First-principles data

Formula & Symmetry & System & Theory & Remark & Result & experimental value \\
\hline
trigonal PbGe₈Si₃ & P3m1 & at a pressure of 4 GPa & r²SCAN & - & lowest q = 0 optical phonon frequency ν_opt (minus sign if imaginary) 31.27 cm⁻¹ & - \\
monoclinic Zn₅CdTe₅Se & Cm & - & Stillinger-Weber (force field) & - & transverse acoustic velocity vT in polycrystalline form 1.999 km/s; Debye temperature from elastic constants 218.9 K & - \\
orthorhombic FeB & Cmcm & ε_biax = +2.4% in the (001) plane & r²SCAN & - & cell volume per atom 8.3 A^3/atom & unstrained FeB (Pnma): volume = 8.23 Å³/atom (300 K, diffraction) \\
monoclinic Ba₂Ag₂Se₃ & C2/m & - & r²SCAN & - & conduction-band effective mass 0.22 m_0 & - \\
KNa2Au3C6 & C2/m & - & r²SCAN & - & ΔEf 0.13 eV/atom & - \\
MgSc2Se4 & R-3m & - & r2SCAN+D3(BJ) & - & directional harmonic mean hole mass ⟨1/mh*⟩⁻¹ 1.171 m_0 & - \\
tetragonal CsRbHgO₂ & I4mm & - & SevenNet-l3i5+D3(BJ) (machine-learned potential) & - & lowest q = 0 optical phonon frequency ν_opt (minus sign if imaginary) 50.76 cm⁻¹ & - \\
tetragonal La₄Y₂SnSiC₂ & I4/mmm & - & HISS & - & cell volume per atom 26.2 A^3/atom & - \\
rhombohedral Al₅N₂P₃ & R3m & - & r²SCAN & without LO-TO splitting & maximum zone-center phonon frequency (no LO-TO splitting) 748 cm⁻¹ & - \\
δ1-MoN & - & applied [112̄0]–[0001] shear of +2.4% & r²SCAN & without LO-TO splitting & maximum zone-center phonon frequency (no LO-TO splitting) 533 cm⁻¹ & - \\
MgTi2Zn & P4mm & - & HSE06 & - & calculated E_gap 0.00 eV & - \\
cubic MgHfPd₂ & Fm3̄m & ε_biax = +2% in the (111) plane & PBEsol & - & lowest q = 0 optical phonon frequency ν_opt (minus sign if imaginary) 88.18 cm⁻¹ & - \\